Hf3Nb5Ru4 [I4/mmm], -2% uniaxial strain along [001]
functional: r²SCAN
cell volume per atom: 17.2 Å³/atom

2H-MoTe2 [P63/mmc], +1% biaxial strain in the (0001) plane
functional: r2SCAN+rVV10
cell volume per atom: 26.2 Å³/atom
measured: unstrained MoTe2 (P63/mmc): volume 24.96 Å³/atom (diffraction)

NiPtO3 [R-3]
functional: vdW-DF2
remark: doubtful
harmonic mean of the directional hole effective masses: 2.919 m_e

NbRh2 [Cmcm]
functional: GGA-PBEsol
K0: 258 GPa

Sr3PBr3 [Pm-3m]
functional: HISS
C44: 15.49 GPa
Poisson's ratio from the Hill-averaged bulk and shear moduli: 0.236
polycrystalline longitudinal sound velocity: 4.112 km s⁻¹
polycrystalline transverse sound velocity: 2.416 km s⁻¹
Debye temperature from elastic constants: 246.5 K

V2Co3Ni [Cmmm], at 2.5 GPa
functional: GGA-PBEsol
near-Fermi-level density of states (DOS, window half-width ≈ 0.2 eV): 1.155 states/eV per atom

In2Al3P3As2 [R3m]
functional: PET-OMAD-S (machine-learned potential)
remark: without LO-TO splitting
top zone-centre optical mode: 435 1/cm

W3NbC4 [Cmm2]
functional: GGA-PBEsol
bulk resistivity at room temperature: 16.3 μΩ-cm